DFT results

| compound | symmetry | case | theory | remark | result | lab value |
|---|---|---|---|---|---|---|
| TaSi₃Ge₄ | #115 | - | DFT-PBEsol | - | density 5.166 g/cm³; mean distance to the nearest neighbour 2.424 Å; lattice constant a 3.914 Å; lattice constant c 11.66 Å; mean distance from the Ta site to its 4 nearest neighbours 2.542 Å | - |
| Na₄Zn₂CS₂ | #123 | - | DFT-PBE | - | density 2.905 g/cm³; mean distance to the nearest neighbour 2.560 Å; lattice constant a 4.482 Å; lattice constant c 8.503 Å; mean distance from the Zn site to its 2 nearest neighbours 2.241 Å | - |
| TiIn | #123 | - | DFT-PBEsol | - | density 7.332 g/cm³; mean distance to the nearest neighbour 2.961 Å; lattice constant a 2.961 Å; lattice constant c 4.202 Å; mean distance from the In site to its 12 nearest neighbours 2.965 Å | - |
| ordered TiGe₀.₂₅Si₀.₇₅ | #146 | - | DFT (LDA) | - | density 4.913 g/cm³; mean distance to the nearest neighbour 2.562 Å; lattice constant a 6.761 Å; lattice constant c 8.921 Å; mean distance from the Ti site to its 13 nearest neighbours 2.812 Å | - |
| InGa₂Sb₃ | #156 | - | DFT-PBEsol | - | density 5.606 g/cm³; mean distance to the nearest neighbour 2.681 Å; lattice constant a 4.406 Å; lattice constant c 21.83 Å; mean distance from the Sb site to its 4 nearest neighbours 2.710 Å | - |
| nickel chromate | #63 | - | DFT-PBEsol | - | density 4.365 g/cm³; mean distance to the nearest neighbour 1.703 Å; lattice constant a 5.430 Å; lattice constant b 8.086 Å; lattice constant c 6.054 Å; mean distance from the Ni site to its 6 nearest neighbours 1.983 Å | a = 5.484, b = 8.22 Å (powder, X-ray diffraction, on the paper's own axes) |
| Cu2Ga2Se3Te | R3m | - | PBE+D3(BJ) | - | density 5.828 g/cm³; mean distance to the nearest neighbour 2.424 Å; lattice constant a 3.872 Å; lattice constant c 41.53 Å; mean distance from the Cu site to its 4 nearest neighbours 2.405 Å | - |
| SrVSn2Si2 | Amm2 | - | DFT-PBEsol | - | density 5.371 g/cm³; mean distance to the nearest neighbour 2.727 Å; lattice constant a 6.555 Å; lattice constant b 3.962 Å; lattice constant c 10.29 Å; mean distance from the V site to its 7 nearest neighbours 2.998 Å | - |
| 2H-tin disulfide | - | - | PBE+D3(BJ) | - | density 4.495 g/cm³; mean distance to the nearest neighbour 2.582 Å; lattice constant a 3.667 Å; lattice constant c 5.799 Å; shortest distance from Sn to another atom 2.582 Å | density 4.5 g/cm³ (288 to 298 K), a = 3.64 Å (hP3) |
| Ba₂RuTaO₆ | #225 | +1% uniaxial strain along [001] | DFT-PBEsol | - | density 8.267 g/cm³; mean distance to the nearest neighbour 2.166 Å; shortest distance from Ru to its first shell of neighbours 2.027 Å; longest distance from Ru to its first shell of neighbours 2.057 Å; mean transverse strain -0.230 % | - |
| Zr3InN4 | Pm-3m | - | DFT-PBEsol | - | density 7.595 g/cm³; mean distance to the nearest neighbour 2.299 Å; lattice constant a 4.598 Å; mean distance from the In site to its 6 nearest neighbours 2.299 Å | - |
| Al₃Fe | #221 | -3.6% biaxial strain in the (110) plane | DFT-PBE | doubtful | density 4.331 g/cm³; mean distance to the nearest neighbour 2.587 Å; shortest distance from Fe to its first shell of neighbours 2.587 Å; longest distance from Fe to its first shell of neighbours 2.770 Å; strain normal to the (110) plane 3.228 % | unstrained Al3Fe (monoclinic, C2/m): density 3.95 g/cm³ |
| Ni₃Pd | #166 | - | DFT-PBEsol | - | density 10.09 g/cm³; mean distance to the nearest neighbour 2.463 Å; lattice constant a 2.566 Å; lattice constant c 24.45 Å; mean distance from the Pd site to its 12 nearest neighbours 2.590 Å | - |
| SmNi2Si3 | P6/mmm | - | DFT-PBEsol | - | density 6.875 g/cm³; mean distance to the nearest neighbour 2.483 Å; lattice constant a 5.111 Å; lattice constant c 3.759 Å; mean distance from the Sm site to its 18 nearest neighbours 3.098 Å | - |
| YNi2Ge2 | I4/mmm | - | DFT-PBE | - | density 7.166 g/cm³; mean distance to the nearest neighbour 2.516 Å; lattice constant a 4.071 Å; lattice constant c 9.830 Å; mean distance from the Y site to its 16 nearest neighbours 3.168 Å | a = 4.042, c = 9.776 Å (ThCr2Si2 type) |
| In₂Ga₄ScAlS₁₂ | #1 | - | DFT-PBEsol | - | density 3.950 g/cm³; mean distance to the nearest neighbour 2.361 Å; lattice constant a 7.415 Å; lattice constant b 8.069 Å; lattice constant c 8.074 Å; mean distance from the S site to its first shell of neighbours 2.446 Å | - |